Calculated properties

We ran r²SCAN+D3(BJ) on C$_2$H$_6$Cl$_5$TaTe (Cmc2$_1$) and found that its mean atomic volume is 18 Å³/atom. Experimentally, it has a volume of 17.25 Å³/atom (100 K, diffraction).
We ran r²SCAN+rVV10 on Mo$_2$RhS$_2$Se$_4$ (P3m1) and found that its DOS within ~0.2 eV of E$_F$ is 0.261 states/eV per atom.